{"compound": "BiAu2In", "space_group": "Pm", "method": "HSEsol", "remark": "doubtful: it relaxed to a cell whose proportions differ from the given one's by over 8%", "calculated energy band gap [eV]": 0.00}
{"compound": "VCo3Al2", "space_group": "P4/mmm", "system": "+2.4% uniaxial strain along [001]", "method": "PET-OMat-S (machine-learned potential)", "remark": "without LO-TO splitting", "ω_max(Γ) [cm⁻¹]": 356}
{"compound": "TaNb2HfC4", "space_group": "P2/m", "method": "HSE06", "calculated energy band gap [eV]": 0.00}
{"compound": "Al2Ga2PAs3", "space_group": "Fmm2", "system": "(001) plane strained biaxially by +0.75%", "method": "r2SCAN+D4", "lowest optical phonon frequency at Γ (imaginary shown as negative) [cm⁻¹]": 97.37, "mean electronic dielectric constant ε∞": 9.343, "n∞ (orientational average)": 3.057}
{"compound": "SnTiZr", "space_group": "P4/nmm", "method": "r2SCAN", "unit-cell edge length a [Å]": 4.027, "lattice parameter c [Å]": 7.754, "density [g cm⁻³]": 6.808, "average nearest-neighbor distance [Å]": 2.881}
{"compound": "SnInLiTe3Se", "space_group": "P1", "method": "HSE06", "remark": "without LO-TO splitting", "ω_max(Γ) [cm⁻¹]": 309}
{"compound": "Al5P3As2", "space_group": "R3m", "method": "PBEsol", "lowest optical phonon frequency at Γ (imaginary shown as negative) [cm⁻¹]": 54.87, "mean electronic dielectric constant ε∞": 8.758, "average lattice thermal conductivity at 300 K [W/m·K]": 40.44, "in-plane (⊥ c) lattice thermal conductivity at 300 K [W/m·K]": 48.02, "isotopically pure lattice thermal conductivity κ_pure at 300 K, averaged over x, y and z [W/m·K]": 40.44, "n∞ (orientational average)": 2.959}
{"compound": "Bi2SnZn", "space_group": "I-42d", "system": "-1.5% uniaxial deformation along [001]", "method": "PBEsol", "electronic DOS in a window of about ±0.2 eV centered on the Fermi energy [states/eV per atom]": 0.104, "strain energy Es [meV per atom]": 0.700, "uniaxial stress σ (positive in tension) [GPa]": -0.446}
{"compound": "Sn3Si5", "space_group": "R3m", "method": "MS-PBEl", "formation energy per atom [eV atom⁻¹]": 0.20}
{"compound": "Sn2Ga2SrBa", "space_group": "P4mm", "method": "BEEF-vdW", "formation energy per atom [eV atom⁻¹]": -0.40}
{"compound": "ScCl3", "space_group": "R-3", "method": "r2SCAN+D3(BJ)", "cell volume per atom [Å^3/atom]": 25.7, "experiment": "volume 26.11 Å³/atom (293 K, diffraction)"}
{"compound": "Zr2TiS2Se4", "space_group": "C2/m", "system": "(010) biaxial strain, ε∥ = +2.25%, ε⊥ = 0", "method": "rVV10", "lowest optical phonon frequency at Γ (imaginary shown as negative) [cm⁻¹]": -103.3}
{"compound": "Mg4S2SeTe", "space_group": "I-42m", "method": "M06-SX", "average electron effective mass [m₀]": 0.27}
{"compound": "Ga3BP4", "space_group": "R3m", "system": "+1% uniaxial deformation along [0001]", "method": "PET-MAD-S 1.6 (machine-learned potential)", "cell volume per atom [Å^3/atom]": 18.1}
{"compound": "CaAgKSeS", "space_group": "P-1", "method": "r2SCAN+D3(BJ)", "remark": "doubtful: it includes the strain energy of another functional's geometry", "formation energy per atom [eV atom⁻¹]": -1.33}
{"compound": "AgYSeS", "space_group": "P3m1", "system": "(0001) plane strained biaxially by -0.5%", "method": "r2SCANh", "calculated smallest direct gap [eV]": 2.798}
{"compound": "CdMgS2", "space_group": "R3m", "system": "under 1.5 GPa", "method": "MS2", "calculated smallest direct gap [eV]": 2.370}
{"compound": "MgSeO4", "space_group": "I-4", "method": "HSE06", "cell volume per atom [Å^3/atom]": 19.2}
{"compound": "BiZrLi", "space_group": "P4/nmm", "method": "WC", "electronic DOS in a window of about ±0.2 eV centered on the Fermi energy [states/eV per atom]": 0.965}
{"compound": "Cu4Ni5CoLa2", "space_group": "Cmmm", "method": "WC", "remark": "doubtful: it includes the strain energy of another functional's geometry", "E_mix (ref. LaNi3Cu2 and LaCo3Cu2, both P6/mmm) [meV per atom]": 17.02}
{"compound": "GaAlAsSb", "space_group": "P3m1", "method": "PBEsol", "remark": "without LO-TO splitting", "ω_max(Γ) [cm⁻¹]": 323}
{"compound": "ZrTiAu", "space_group": "I4mm", "method": "PBEsol", "bulk modulus B [GPa]": 139}
{"compound": "Al3Ir", "space_group": "P-3m1", "method": "optB88-vdW", "electronic DOS in a window of about ±0.2 eV centered on the Fermi energy [states/eV per atom]": 0.410}
{"compound": "LaBa", "space_group": "P-6m2", "method": "PET-OMat-S (machine-learned potential)", "lowest optical phonon frequency at Γ (imaginary shown as negative) [cm⁻¹]": 40.19}
{"compound": "MgCaBa", "space_group": "I4mm", "system": "(110) plane strained biaxially by +1%", "method": "WC", "remark": "doubtful: it relaxed to a cell whose proportions differ from the given one's by over 8%", "electronic DOS in a window of about ±0.2 eV centered on the Fermi energy [states/eV per atom]": 0.895, "average vF [10⁵ m/s]": 3.728, "strain energy Es [meV per atom]": 0.988, "mean biaxial stress (tension positive) [GPa]": 0.445}
{"compound": "Tl3TeBr", "space_group": "C2/m", "system": "lattice fixed to that of Tl3TeCl", "method": "PBEsol0", "calculated energy band gap [eV]": 1.28}
{"compound": "CdBaTe2", "space_group": "I-4m2", "system": "lattice fixed to that of BaCuTe2", "method": "PBEsol", "basal-plane ρλ [10⁻¹⁶ Ω m²]": 63.33, "ρλ along the c-axis [10⁻¹⁶ Ω m²]": 43.58}
{"compound": "In3CdBa", "space_group": "I4mm", "method": "HSE06", "electronic DOS in a window of about ±0.2 eV centered on the Fermi energy [states/eV per atom]": 0.292}
{"compound": "WInAlO6", "space_group": "P312", "system": "(10-10) plane strained biaxially by -2%", "method": "r2SCAN", "calculated energy band gap [eV]": 2.73}
{"compound": "BiCu2Tl", "space_group": "Pmmn", "method": "HSE06", "cell volume per atom [Å^3/atom]": 21.0}
{"compound": "AlIn3AsSb3", "space_group": "Cm", "method": "r2SCAN", "largest normal-mode wavenumber at the simulation cell's Brillouin-zone center [cm⁻¹]": 310.4}
{"compound": "InBiSb2S6", "space_group": "Imm2", "method": "PBEsol", "formation energy per atom [eV atom⁻¹]": -0.10}